Simulation summary

Crystal & Space group & System & Theory & Result & lab value \\
\hline
AuCuSn2 & P3m1 & +1% uniaxial strain along [0001] & DFT (r2SCAN) & a-axis lattice constant 4.245 Å; lattice constant c 16.03 Å; ρ 9.917 g/cm3; mean nearest-neighbour (NN) spacing 2.675 Å; shortest bond length from Sn to its first coordination sphere 2.734 Å; d_max from Sn to its first coordination shell 2.852 Å & - \\
rhombohedral AgYS2 & R-3m, No. 166 & - & RPBE & electron band mass 1.08 m₀ & - \\
tetragonal Rb2CoNiF6 & P4/mmm, No. 123 & - & PBE+U & largest on-site spin moment 2.810 Bohr magnetons & - \\
rhombohedral GaSc3O6 & R3, No. 146 & +0.5% biaxial strain in the (0001) plane & PET-OMat-S (machine-learned potential) & elastic strain energy 0.612 meV per atom; mean in-plane stress σ_∥ (positive = tensile) 1.692 GPa & - \\
HfGeSi2O8 & I-4m2 & - & HSE06@PBE & calculated smallest direct gap 2.898 eV & - \\
CdCl2 & - & two-dimensional structure, -1% biaxial strain in its plane & DFT (r2SCAN) & E_vac − E_VBM 8.3 eV & - \\
orthorhombic SiGe7 & Amm2, No. 38 & +1% uniaxial strain along [010] & DFT-PBE & lowest optical phonon frequency at Γ (imaginary shown as negative) 59.91 1/cm & - \\
tetragonal SnSiO4 & I4_1md, No. 109 & on the lattice of SnGeO4 & DFT-PBE & mean nearest-neighbour (NN) spacing 1.863 Å; mean Si-site bond distance (CN = 6) 1.908 Å & - \\
tetragonal LiAg2Al & P4/mmm, No. 123 & P4/mmm order with 33% unlike pairs & DFT-PBE & V/N 16 Å³/atom & LiAg2Al (Fm-3m): volume 15.74 Å³/atom (diffraction) \\
rhombohedral Y2In3N5 & R-3m, No. 166 & - & revPBE & calculated band-gap energy 1.3 eV & - \\
NaOH & Pbcm & - & DFT-PBEsol & ρ 2.305 g/cm3; mean nearest-neighbour (NN) spacing 1.443 Å; a-axis lattice constant 3.092 Å; unit cell dimension b 6.001 Å; lattice constant c 6.211 Å; min. NN distance for Na 2.351 Å & NaOH (Cmcm): density 2.03 g/cm³ \\
cation-ordered wurtzite Zn3WN4 & - & -3.6% biaxial strain in the (100) plane & DFT-PBEsol & harmonic mean of the directional hole effective masses 1.344 m₀; elastic strain energy 25.00 meV per atom; mean in-plane stress σ_∥ (positive = tensile) -8.952 GPa & - \\